Computed values

Calculations on a sheet of NbWTe4 with PBE (remark: doubtful) yield a density of states within about 0.4 eV of the Fermi level of 0.559 states/eV per atom.

With PBEsol, we obtain for the (010) surface of BAlN2 (Pmn21) (5.0 Å film) a work function of 4.61 eV.

Calculations on a (101̄1) slab of AgAl intermetallic (R3̄m) (slab thickness = 5.1 Å) with PW91 yield a surface energy of 0.87 J/m2.

Calculations on a (100) slab of SnSi₂Ge₃ (I4̄m2) (8.1 Å layer with hydrogen surface passivation) with PBE0@PBE yield an ionization energy of 5.05 eV.

With PBE, we obtain for silver cobalt aluminum oxide (AgCoAlO₃) (Imm2) (remark: not the ground state) a formation energy of -1.33 eV/atom.

Calculations on a (112̄0) slab of titanium molybdenum nitride (TiMoN₂) (P6̄m2) (slab thickness = 5.7 Å) with PBEsol yield a surface energy of 2.96 J/m2.

Calculations on an ultrathin sheet of tin(II) oxide (Pmn2₁) (layer count 2) with optB88-vdW yield an ionization energy of 5.13 eV. Experiment gives SnO (P4/nmm) an ionisation energy of 4.65 eV (film, p-type, measured in air, photoelectron spectroscopy in air).

Calculations on a Sb dopant on an As site (site 3 of 4) in ordered GaP₀.₂As₀.₈ (Cm) (substituted fraction x = 1/12) with MS2 yield a theoretical widest gap near the Fermi level of 0.945 eV and a theoretical gap between filled and empty levels of 0.945 eV. Measurements on undoped GaP0.2As0.8 (alloy, F-43m) find a band gap of 1.62 eV (300 K).

Calculations on a neutral N vacancy (5-fold site) in YAl2N3 (Cmc21) (36-atom cell) with PBEsol (remark: doubtful) yield a net spin moment of the cell of 0.333 μB and a largest spin moment on one atom of 0.028 μB.

Calculations on K2Au3 (Immm) with PBEsol yield a density of states within about 0.2 eV of the Fermi level of 0.209 states/eV per atom.

With rev-vdW-DF2, we obtain for ordered In₀.₇₅Ga₀.₂₅Se (P3m1) a formation energy of -0.49 eV/atom.

Calculations on Ge₂PBr (Pmn2₁) with HSE06@PBE yield a theoretical smallest direct gap of 1.702 eV.